When orthorhombic ordered Mg0.2Zn0.8O in No. 44 is calculated with r2SCAN (remark: doubtful), the m_h* (harmonic average over directions) is 0.706 m₀.
When tetragonal VWO5 (vanadium tungsten oxide) in No. 107 is calculated with MACE-MPA-0 (machine-learned potential), the V/N is 17.5 Å³ per atom.
When monoclinic intermetallic TaW3Ag in No. 8 (under an applied pressure of 2.5 GPa) is calculated with r2SCAN, the V/N is 16.3 Å³ per atom.
When orthorhombic PdCl2 (palladium chloride) in No. 58 is calculated with PBEsol, the V/N is 25.0 Å³ per atom. When PdCl2 (Pnnm) is measured, the volume is 23.33 Å³/atom (diffraction).